Simulation summary

Pb3ZrTi2O9 (P4mm) (+0.75% biaxial strain in the (001) plane) was studied in PBE+U, where its orientationally averaged effective hole mass (harmonic average) equals 0.588 m0.
Within GGA-PBEsol, YInAlN₃ (yttrium indium aluminum nitride) (P4mm, tetragonal) (external pressure of 12 GPa) is found to have a length of lattice vector a of 3.226 angstrom, a c-axis length of 13.12 angstrom, a density ρ of 6.633 g/cc, a mean NN distance of 2.110 angstrom, a shortest N–X distance (X in the first shell) of 2.007 angstrom and a distance from N to its farthest first-shell neighbor of 2.531 angstrom.
ScH₂F (P4/mmm, tetragonal) was studied in PW91, where its Debye temperature from elastic wave velocities equals 525.5 K.
Within PBE+D3(BJ), Zn2SbBr (R3m) is found to have a wavenumber of the lowest-lying optical phonon at the Brillouin zone centre (negative if imaginary) of 25.91 1/cm.
Within GGA-PBEsol, Fe₂O₃ (iron oxide) (R3̄c, rhombohedral) (under biaxial strain of -3% in the (0001) plane) (remark: doubtful) is found to have an energy relative to the unstrained structure of 16.34 meV per atom.
Within PET-OMat-S (machine-learned potential), HfNiSi4 (R-3m) is found to have a wavenumber of the lowest-lying optical phonon at the Brillouin zone centre (negative if imaginary) of 111.3 1/cm.
Within PET-OMAD-S (machine-learned potential), Ga₂AlSb₃ (gallium aluminum antimonide) (P3m1, trigonal) (P3m1 ordered phase, 33% dissimilar pairs) is found to have an enthalpy of formation of -0.12 eV/atom.
Within GGA-PBEsol, ordered Ba₀.₅Ca₀.₅Mg₂As₂ (P2/m, monoclinic) (under biaxial strain of -0.8% in the (001) plane) (remark: without LO-TO splitting) is found to have a maximum zone-center phonon frequency (no LO-TO splitting) of 307 1/cm.
In₂AlAs₃ (indium aluminum arsenide) (Pm, monoclinic) (ε = +2.4% along [100], all other strain components zero) was studied in GGA-PBEsol (remark: doubtful: the gap is so narrow that the bands may be crossed or inverted), where its theoretical electronic band gap equals 0.06 eV.
CsCl-type RuSi (Pm-3m) (+2% biaxial strain in the (001) plane, other dimensions held) was studied in PET-OMat-S (machine-learned potential) (remark: without LO-TO splitting), where its maximum zone-center phonon frequency (no LO-TO splitting) equals 196 1/cm.
Within SCAN, PbZrSrBaO₆ (F4̄3m, cubic) is found to have a theoretical electronic band gap of 2.86 eV.
Mn₇Co intermetallic (Pmmm, orthorhombic) was studied in PET-OMat-S (machine-learned potential), where its bulk modulus B equals 93 GPa.
SnCdSi₂O₇ (C2, monoclinic) was studied in SevenNet-0 (machine-learned potential), where its volume equals 12.4 Å3/atom.
cubic TiBaO₃ (Pm3̄m, cubic) (under biaxial strain of +0.75% in the (001) plane) was studied in optB88-vdW, where its volume equals 13.2 Å3/atom. When unstrained TiBaO3 (Pm-3m) is measured, the volume is 12.87 Å³/atom (diffraction).
Within GGA-PBE, TaWMoP₃ (tantalum tungsten molybdenum phosphide) (P6̄m2, hexagonal) (P6̄m2 ordered phase, 0% dissimilar pairs) (remark: doubtful: it includes the strain energy of another functional's geometry) is found to have an enthalpy of formation of -0.67 eV/atom.
fluorite-type CoSi2 (Fm-3m) (+1.6% biaxial strain in the (001) plane) was studied in GGA-PBEsol, where its wavenumber of the lowest-lying optical phonon at the Brillouin zone centre (negative if imaginary) equals 319.4 1/cm.